Calculated properties

TaNb2Al9 (Fmmm); PBEsol; minimum optical phonon frequency ω_min at the Γ point (imaginary modes negative): 117.9 cm⁻¹
TaN (P6̄2m), at 2 GPa; PET-MAD-S 1.6 (machine-learned potential); volume per atom: 11.4 Å3/atom; vs measured: TaN (P-62m) at ambient pressure: volume 11.34 Å³/atom (diffraction)
ordered In₀.₈Al₀.₂Sb₀.₆As₀.₄ (Imm2), same cell size and shape as Ga₄AlSb₃As₂; HSE06; calculated direct band gap: 1.393 eV
K2Ca2AsP (P-4m2); PBEsol+SOC; calculated band gap Eg: 1.27 eV
FeMgO₄ (Pnc2); PBEsol; minimum optical phonon frequency ω_min at the Γ point (imaginary modes negative): 98.79 cm⁻¹
ordered Zn₁.₅Hg₀.₅WO₄ (P1), +1.2% uniaxial deformation along [001]; PBEsol; minimum optical phonon frequency ω_min at the Γ point (imaginary modes negative): 32.08 cm⁻¹; mean high-frequency relative permittivity: 7.086; n∞ (orientational average): 2.662
ZnPbSrO₂ICl (Cm); PBEsol; harmonic mean of the directional hole effective masses: 0.794 m_e; GH: 15.85 GPa; isotropic Young's modulus in the Voigt–Reuss–Hill (VRH) scheme: 40.23 GPa; Poisson's ratio (Voigt–Reuss–Hill average): 0.269; longitudinal acoustic velocity (polycrystalline average): 2.940 km/s
In₄Ba₃O₉ (R3); PBEsol; GH: 45.29 GPa; isotropic Young's modulus in the Voigt–Reuss–Hill (VRH) scheme: 120.2 GPa; c11: 196.6 GPa; c12: 92.70 GPa; c13: 61.52 GPa
GaNaSe₂ (I4̄2d); B3LYP (remark: doubtful: it relaxed to a cell whose proportions differ from the given one's by over 8%); volume per atom: 28.0 Å3/atom
Ag₂SrSe₂ (I4/mmm); PBE0; calculated direct band gap: 1.917 eV
Ag₂RbFrTe₂ (P3̄m1); TPSS; electron effective mass: 0.08 m_e
ordered Ba₀.₅Ca₀.₅AgAs (P3̄m1); PET-MAD-S 1.6 (machine-learned potential); ΔEf: -0.92 eV per atom
MnCo2Sn (Fm-3m); HSE12s; electronic DOS in a window of about ±0.2 eV centered on the Fermi energy: 0.260 states/eV per atom; spin polarization ratio near the Fermi energy: -37.39 %; largest local spin magnetic moment μ_spin: 4.387 μ_B; vs measured: ordered moment 4 μB (L2_1, for Mn)
MnTi₃ (Immm); PBEsol (remark: without LO-TO splitting); highest-frequency Γ mode without LO–TO splitting: 271 cm⁻¹
ordered BeCdSe₁.₅S₀.₅ (Cm), same cell size and shape as Be₂Zn₂Se₃S; AK13; mean high-frequency relative permittivity: 5.513; n∞ (orientational average): 2.348
GaIn₂P₃ (P3m1), (0001) in-plane biaxial strain of -0.75%; PET-OMat-S (machine-learned potential); volume per atom: 24.3 Å3/atom